Simulation summary

Na2CdCl4 in Pbam by r2SCAN => r2SCAN high-frequency relative permittivity 2.80
SiH2Cl2 molecule at 100 °C by B3LYP-D3(BJ) energies with OrbMol vibrations in transition-state theory => log10 of the selectivity ratio in favor of oxide -5.94
TiAs2O7 in C2 by r2SCAN => net magnetic moment μ 0.0 μ_B/atom
rock salt yttrium monoselenide in Fm-3m by r2SCAN => crystallographic density D_x 5.84 g/cm³, formation energy with respect to competing phases -27 meV/atom, cohesive energy per atom 5.33 eV/atom, density of states at the Fermi level 0.50 per eV per atom
NpAl3 in Pm-3m by r2SCAN => maximum local moment m_max 3.54 μ_B, magnetisation μ_0M 0.00 T, magnitude of the spin polarization at the Fermi level 0.0 %, energy of the lowest non-ferromagnetic order relative to the ferromagnetic state -125 meV per magnetic atom [experimental value: ordered moment 1.3 μB (polycrystal, for Np, neutron diffraction and 237Np Mössbauer spectroscopy)]
KLuO2 in R-3m by HSE06 => computed direct band gap 5.45 eV
Si: silicon with 2 C and 2 O added, structure 95db83 by PBEsol => relative energy (starting structure = 0) -1.83 eV
Ho2IrPt in P4/mmm by PBEsol (remark: 4f moments left out) => net magnetic moment μ 0.0 μ_B/atom
SnSe, doped with 10^19.62 cm⁻³ Li, grown at 283 °C with anion share 1 by r²SCAN => decimal logarithm of the hole number density per cubic centimetre 19.64, log₁₀ of the solute saturation concentration in cm⁻³ 19.44, supersaturation expressed as a chemical potential difference 0.0396 eV
Ba3In2N2 in Cmcm, (112) facet by r²SCAN+rVV10 => work function 2.5 eV
strontium fluoroiodide in P4/nmm by r2SCAN => crystallographic density D_x 4.67 g/cm³, formation energy with respect to competing phases -46 meV/atom
ThRh3B in Pm-3m, (221) surface by r²SCAN+rVV10 => surface energy per unit area 2.4 J/m2
magnesium indium selenide in R3m by HSE06+D3 => mean atomic volume 26 Å3/atom
Er2Pt in Pnma by r2SCAN => crystallographic density D_x 12.26 g/cm³, density of states at the Fermi level 0.83 per eV per atom
Y2ThCu4 in Imm2 by r2SCAN => net magnetic moment μ 0.1 μ_B/atom
Cl6InNa3 in P-31c by r²SCAN+rVV10 => net magnetic moment μ 0.0 μ_B/atom